{"compound": "Ta5V", "space_group": "No. 65", "method": "DFT (r2SCAN)", "average volume per atom [Å3/atom]": 17.3}
{"compound": "BaMg2As2O8", "space_group": "No. 148", "method": "DFT (r2SCAN)", "average volume per atom [Å3/atom]": 13.0}
{"compound": "CsSnH2Br", "space_group": "No. 8", "method": "DFT (r2SCAN)", "average volume per atom [Å3/atom]": 30.0}
{"compound": "ordered Sn0.4Si0.6", "space_group": "No. 44", "system": "at 1.5 GPa", "method": "DFT (PBEsol)", "average volume per atom [Å3/atom]": 24.8}
{"compound": "ilmenite NiTiO3", "space_group": "R-3", "system": "+3% uniaxial strain along [1-100]", "expt.": "unstrained NiTiO3 (R-3): volume 10.08 Å³/atom (diffraction)", "method": "DFT (PBEsol)", "remark": "not the ground state", "average volume per atom [Å3/atom]": 9.9}
{"compound": "niobium arsenide", "space_group": "No. 109", "expt.": "volume 17.39 Å³/atom (diffraction)", "method": "r2SCAN+rVV10", "average volume per atom [Å3/atom]": 17.6}
{"compound": "SrMgZnN2", "space_group": "No. 107", "method": "SevenNet-l3i5 (machine-learned potential)", "average volume per atom [Å3/atom]": 16.4}
{"compound": "Au3VTe4", "space_group": "No. 215", "method": "DFT (r2SCAN)", "average volume per atom [Å3/atom]": 30.5}
{"compound": "Ag2CdGeS3Se", "space_group": "No. 8", "method": "DFT-LDA", "average volume per atom [Å3/atom]": 22.3}
{"compound": "Hf2Ga", "space_group": "I4/mmm", "expt.": "Hf2Ga (I4/mcm): volume 19.74 Å³/atom (diffraction)", "method": "DFT (PBEsol)", "average volume per atom [Å3/atom]": 19.3}
{"compound": "PbZn3Se2Te2", "space_group": "Amm2", "method": "LAK", "average volume per atom [Å3/atom]": 30.0}
{"compound": "TaZrMo2P4", "space_group": "No. 25", "method": "r2SCAN+SOC", "average volume per atom [Å3/atom]": 15.7}
{"compound": "ordered Ta0.5Nb0.5Pt5", "space_group": "No. 12", "method": "PET-OMat-S (machine-learned potential)", "average volume per atom [Å3/atom]": 15.9}
{"compound": "AlB4As5", "space_group": "No. 160", "method": "GFN1-xTB (tight binding)", "average volume per atom [Å3/atom]": 14.6}
{"compound": "Zr6ZnP2", "space_group": "No. 189", "method": "PET-OMat-S (machine-learned potential)", "average volume per atom [Å3/atom]": 19.2}
{"compound": "trigonal BaSi2", "space_group": "P-3m1", "expt.": "volume 25.20 Å³/atom (diffraction)", "method": "DFT-LDA", "average volume per atom [Å3/atom]": 24.0}
{"compound": "BaS3", "space_group": "P-421m", "expt.": "BaS3 (P21212): volume 24.16 Å³/atom (diffraction)", "method": "hybrid DFT (HSE06)", "average volume per atom [Å3/atom]": 25.0}
{"compound": "Mn3FeAl4", "space_group": "No. 123", "method": "MS-B86bl", "remark": "doubtful: it relaxed to a cell whose proportions differ from the given one's by over 8%", "average volume per atom [Å3/atom]": 13.0}
{"compound": "B2 iron monosilicide", "method": "MS0", "average volume per atom [Å3/atom]": 10.1}
{"compound": "Nb2VZn", "space_group": "No. 123", "method": "MACE-MPA-0 (machine-learned potential)", "average volume per atom [Å3/atom]": 16.0}
{"compound": "HfTiOS", "space_group": "R3m", "method": "DFT-LDA", "average volume per atom [Å3/atom]": 12.6}
{"compound": "Pb2HgO2I2", "space_group": "No. 12", "method": "rVV10", "average volume per atom [Å3/atom]": 26.6}
{"compound": "lithium monoboride", "space_group": "No. 194", "method": "HSEsol", "average volume per atom [Å3/atom]": 10.6}
{"compound": "BeCd3Te4", "space_group": "No. 8", "method": "AM05", "average volume per atom [Å3/atom]": 31.2}